First-principles data

crystal & symmetry & case & functional & remark & result & measured \\
\hline
CsAgSe4 (100) & P2_12_12_1, #19 & 8.6 Å slab & HSE & - & calculated energy band gap 0.90 eV & bulk CsAgSe4 (P212121): band gap 1.63 eV (optical diffuse reflectance) \\
ScHfCo4 & F-43m, #216 & - & HSE & - & electronic density of states near the Fermi level (within about 0.4 eV) 0.771 states/eV per atom & - \\
ScAuIn & P-62m, #189 & - & PET-OMat-S (machine-learned potential) & - & arithmetic mean of the Voigt and Reuss shear moduli 41.70 GPa; Hill-averaged Young's modulus 108.3 GPa; elastic stiffness coefficient c11 161.1 GPa; elastic stiffness coefficient c12 61.80 GPa; elastic stiffness coefficient c13 74.89 GPa; elastic stiffness coefficient c33 92.63 GPa & - \\
rock-salt PuSe & - & - & vdW-DF2 & - & electronic density of states near the Fermi level (within about 0.4 eV) 3.017 states/eV per atom; spin polarization P close to the Fermi level 90.40 %; max. atomic spin moment m_s 5.408 Bohr magnetons & - \\
Sc2S2Se (100) & Immm, #71 & 11.1 Å slab & r²SCAN & - & conduction band minimum below the vacuum level 3.90 eV & - \\
Zr8CO3 & C2/m, #12 & neutral carbon self-interstitial (C(i)), 36 atoms/cell & r²SCAN & - & electronic density of states near the Fermi level (within about 0.4 eV) 0.479 states/eV per atom & - \\
MnRuBi4 & P2/m, #10 & - & MACE-MPA-0 (machine-learned potential) & - & θ_D from elastic constants 175.9 K & - \\
FrSeO2F & P2_1/m, #11 & - & BEEF-vdW & doubtful: it includes the strain energy of another functional's geometry & formation energy from the elements -1.60 eV per atom & - \\
BaAgVTe3 & P21/m & (100) surface, 7.8 Å film & HISS & - & calculated energy band gap 1.33 eV & - \\
NiAuSn6 (100) & C2/m, #12 & 9.4 Å slab & HSE & - & electronic density of states near the Fermi level (within about 0.2 eV) 0.281 states/eV per atom & - \\
InAl4P3Sb2 & R3m, #160 & substitutional tin on the indium site (SnIn), 1/4 substitution & PET-OMAD-S (machine-learned potential) & - & energy of substitution 0.51 eV & - \\
Ni3C (11-20) & P6_322, #182 & 11.3 Å slab & r²SCAN & - & electronic density of states near the Fermi level (within about 0.2 eV) 0.660 states/eV per atom & - \\
WPd3 & Fmmm, #69 & - & EAM (force field) & - & mean atomic volume 15.7 Å³/atom & - \\
Ca2Ir2GaAl (001) & C2/c, #15 & 4.2 Å slab & BLYP & doubtful & electronic density of states near the Fermi level (within about 0.2 eV) 0.416 states/eV per atom & - \\
Ti6CoS2 & P31m, #157 & neutral vacant sulfur site (VS), 27 atoms/cell & v2-sregTM & - & electronic density of states near the Fermi level (within about 0.4 eV) 0.930 states/eV per atom & - \\
Ta3NbW4 & Pmmm, #47 & neutral vacant tantalum site (VTa) (site 2 of 2), 32-site supercell, all Δμ = 0 relative to the elemental phases & PET-OMAD-S (machine-learned potential) & - & E_form 4.77 eV & - \\
CaZnSi2N4 & I-4, #82 & neutral vacant calcium site (VCa), 40-site supercell, all Δμ = 0 relative to the elemental phases & r²SCAN & - & E_form 6.60 eV & - \\
RuPdGeSi & Pmn2_1, #31 & - & TPSS & - & calculated electronic gap between occupied and empty levels 0.000 eV & - \\
CaTi2Ir2 & I4/mmm, #139 & neutral calcium-on-titanium antisite defect (CaTi), 25-site supercell, all Δμ = 0 relative to the elemental phases & PET-MAD-S 1.6 (machine-learned potential) & - & E_form 1.80 eV & - \\
Au4In3Sb3 & P3m1, #156 & neutral vacant gold site (VAu) (site 4 of 4), 30-site supercell, all Δμ = 0 relative to the elemental phases & PET-MAD-S 1.6 (machine-learned potential) & - & E_form 0.26 eV & - \\
Li2O (100) & P4_2/mnm, #136 & 10.7 Å slab & optB88-vdW & - & VBM depth below vacuum 3.16 eV & - \\
CsCaSbBr6 (11-20) & P312, #149 & 3.7 Å slab & HSE & - & conduction band minimum below the vacuum level 3.84 eV & - \\
TiIr2In (110) & P4/mmm, #123 & 10.5 Å slab & HSE & - & work function Φ 4.59 eV & - \\
AgCd2GaSe4 & I-42m & (100) surface, 15.0 Å film & r²SCAN & - & surface energy 0.57 J/m² & - \\